Calculated properties

| Formula | Space group | Case | Theory | Mean atomic volume [A^3/atom] | expt. |
|---|---|---|---|---|---|
| orthorhombic Mg2SiO4 | Pbam, No. 55 | - | rigid-ion Morse (force field) | 9 | Mg2SiO4 (Pnma): volume 10.37 Å³/atom (298 K, diffraction) |
| ScInO3 | R3c | -1% biaxial strain in the (0001) plane | PBEsol | 12 | - |
| cubic Laves phase LuAl2 | Fd-3m | - | PET-MAD-S 1.6 (machine-learned potential) | 19 | - |
| trigonal Mo4SSe5Te2 | P3m1, No. 156 | - | PBE+D3(BJ) | 20 | - |
| cubic PtMnAs | F-43m, No. 216 | spin-unpolarized | MS2 | 17 | - |
| cubic Hg3Na | Pm-3m, No. 221 | - | r2SCAN | 25 | - |
| trigonal Al2YSi2 | P-3m1, No. 164 | - | PBE | 20 | volume 20.06 Å³/atom (diffraction) |
| monoclinic VNbO5 | Cm, No. 8 | biaxial ε∥ = +1.5%, (001) plane | PET-OMAD-S (machine-learned potential) | 13 | - |
| trigonal Al2NP | P3m1, No. 156 | - | LDA | 15 | - |
| tetragonal ordered Sn0.5Ge0.5S2 | P-42_1m, No. 113 | - | r2SCAN | 22 | - |
| monoclinic ordered NiGe0.5Si0.5 | P2_1/m, No. 11 | - | PBEsol | 12 | - |
| monoclinic HfO2 | C2/m, No. 12 | - | SevenNet-0+D3(BJ) (machine-learned potential) | 15 | HfO2 (P21/c): volume 11.53 Å³/atom (diffraction) |
| trigonal SnGe6C | P3m1, No. 156 | - | PBE | 23 | - |
| rhombohedral TiAl2SrO6 | R32, No. 155 | under an applied pressure of 3 GPa | PBEsol | 10 | - |
| trigonal Mg2CaSb2 | P-3m1, No. 164 | under uniaxial strain of -1.2% in the [1-100] direction | PBEsol | 28 | unstrained Mg2CaSb2 (P-3m1): volume 28.51 Å³/atom (diffraction) |
| triclinic WCuO4 | P-1, No. 2 | - | r2SCAN | 11 | volume 11.02 Å³/atom (diffraction) |
| orthorhombic ordered W0.75Mo0.25S2 | Imm2, No. 44 | - | PBE+D3(BJ) | 17 | - |
| monoclinic Fe6Cr4PrSi2 | C2/m, No. 12 | - | PBE | 13 | - |
| trigonal ZnCdSeTe | P3m1, No. 156 | under uniaxial strain of +0.8% in the [11-20] direction | PET-OMAD-S (machine-learned potential) | 28 | - |
| monoclinic SnIn4ZnN6 | Cm, No. 8 | - | optB88-vdW | 16 | - |
| cubic WNa2O4 | - | under uniaxial strain of -4.5% in the [111] direction | CHGNet 0.3.0 (machine-learned potential) | 14 | unstrained WNa2O4 (Fd-3m): volume 13.59 Å³/atom (298 K, diffraction) |
| monoclinic AlGaO3 | C2/m, No. 12 | - | MACE-MPA-0+D3(BJ) (machine-learned potential) | 10 | - |
| Al2O3 | R3m | +1.5% biaxial strain in the (0001) plane | rigid-ion Morse (force field) | 9 | unstrained Al2O3 (R-3c): volume 8.47 Å³/atom (diffraction) |
| cubic GaAuScY | P-43m, No. 215 | under an applied pressure of 1.5 GPa | PBEsol | 20 | - |